Calculated properties

- ordered W0.5Mo0.5N (P63/mmc): PET-OMat-S (machine-learned potential) relative energy vs. the P3m1 ordering with 6% heteroatomic pairs -48.33 meV/atom
- WMoSSe3 (P3m1): PBE+D3(BJ) computed E_g 0.7 eV
- GaSc2Y2N5 (R3m), under biaxial strain of -2% in the (0001) plane: MS2 hole eff. mass (directional harmonic avg.) 0.511 mₑ
- VTi3O8 (C2/m), +3% uniaxial deformation along [010], cell otherwise fixed: DFT (PBEsol) net spin moment 0.1 Bohr magnetons per atom
- Al2FeCrGe2 (P-4m2): DFT (PBEsol) D(E) averaged from about 0.2 eV below to about 0.2 eV above E_F 0.443 states/eV per atom, spin polarization P close to the Fermi level -26.25 %, maximum site-projected spin moment 1.805 Bohr magnetons
- BiLi5O (F-43m): r2SCAN meta-GGA m_e* 0.09 mₑ
- ordered W0.5Mo0.5O3 (Amm2), +3% uniaxial deformation along [010], cell otherwise fixed: DFT-LDA strain energy 8.461 meV/atom, uniaxial stress (+ tensile, − compressive) 6.281 GPa
- BTaC2 (P63mc): PET-OMat-S (machine-learned potential) E_form 0.5 eV atom⁻¹
- Al3P2As (P3m1): HSE06 hybrid DFT computed E_g 2.1 eV
- Hf3SnSe2Te6 (P3m1): rev-vdW-DF2 average volume per atom 29 Å³/atom
- SnTiBa2O6 (P4mm): DFT (PBEsol) average volume per atom 14 Å³/atom
- Ag4ScMg3 (P4/mmm), P4/mmm-type order, 50% pairs of dissimilar atoms: r2SCAN+rVV10 D(E) averaged from about 0.4 eV below to about 0.4 eV above E_F 0.426 states/eV per atom
- AsTaCl8 (P2), fixed SbTaCl8 cell: PBE+D3(BJ) mean nearest-neighbour (NN) spacing 2.315 angstrom, mean As-site bond distance (CN = 2) 2.195 angstrom
- Zr2PbMgS6 (Pmm2): r2SCAN meta-GGA hole eff. mass (directional harmonic avg.) 0.991 mₑ
- Pt2InAs (Pmn21): DFT (PBE) (remark: doubtful: it includes the strain energy of another functional's geometry) E_form -0.4 eV atom⁻¹
- GaIn2As3 (Imm2), fixed In2GaP3 cell: HSE06 hybrid DFT computed E_g 1.3 eV
- TaGeSi (P3212): r2SCAN meta-GGA D(E) averaged from about 0.2 eV below to about 0.2 eV above E_F 0.355 states/eV per atom
- ordered Mg0.5Zn0.5O (I41/amd), +1% uniaxial deformation along [100], cell otherwise fixed: PBEsol+D3 strain energy 0.947 meV/atom, uniaxial stress (+ tensile, − compressive) 3.031 GPa
- Al2In2As3P (Pmm2): PET-OMat-S (machine-learned potential) ΔE relative to the Fmm2 configuration 0.245 meV/atom
- SnAg3P7 (P21/m), (001) in-plane biaxial strain of +3%, no out-of-plane cell relaxation: DFT (PBEsol) hole eff. mass (directional harmonic avg.) 0.619 mₑ, strain energy 18.47 meV/atom, ⟨σ_∥⟩ (tension positive) 4.709 GPa
- half-Heusler LiInSn (F-43m): r2SCAN meta-GGA average volume per atom 25 Å³/atom; vs lab value: volume 24.80 Å³/atom (diffraction)
- GaIn2Sc5N8 (Cm): LAK hole eff. mass (directional harmonic avg.) 0.807 mₑ
- ordered In2Te2.5S0.5 (Cm): mBJ computed E_g 1.2 eV
- TaAs (I41md): DFT (PBEsol) bulk elastic modulus 191 GPa